DFT results

r2SCAN predicts that V3MnIr4 in Cmmm (remark: doubtful) has a formation energy of -0.56 eV atom⁻¹.
PBE gives hexagonal TmMn6GaGe5 in P6mm a formation energy of -0.28 eV atom⁻¹.
PET-OMat-S (machine-learned potential) predicts that Cu2ZnSnS4 in I-4 has a formation energy of -0.47 eV atom⁻¹. Measurements on Cu2ZnSnS4 (I-4) find a formation enthalpy of -467.6 kJ/mol.
PET-OMat-S (machine-learned potential) predicts that orthorhombic Sr3Cd2SnGe in Imm2 has a formation energy of -0.47 eV atom⁻¹.
optB88-vdW predicts that rhombohedral Li5Ge in R32 has a formation energy of -0.25 eV atom⁻¹.
AM05 predicts that cubic Lu6Bi2O in Fm-3m (remark: doubtful: it includes the strain energy of another functional's geometry) has a formation energy of -0.84 eV atom⁻¹.
r2SCAN+rVV10 gives Ga2STe2 in R-3m a formation energy of -0.28 eV atom⁻¹.
LDA gives cubic UFe2In in Fm-3m a formation energy of 0.10 eV atom⁻¹.
r2SCAN gives tetragonal CrPt4Au3 in I4/mmm (remark: doubtful: it includes the strain energy of another functional's geometry) a formation energy of -0.07 eV atom⁻¹.
BEEF-vdW gives tetragonal ZrPt2Ge3 in I4/mmm (remark: doubtful: it includes the strain energy of another functional's geometry) a formation energy of -0.41 eV atom⁻¹.
TM gives rhombohedral MgHg6S7 in R3m (remark: doubtful: it includes the strain energy of another functional's geometry) a formation energy of -0.31 eV atom⁻¹.
MACE-MPA-0 (machine-learned potential) gives NiSi2 in Pnnm a formation energy of -0.20 eV atom⁻¹. Experiment gives NiSi2 (Fm-3m) a formation enthalpy of -94.5 kJ/mol (298 K).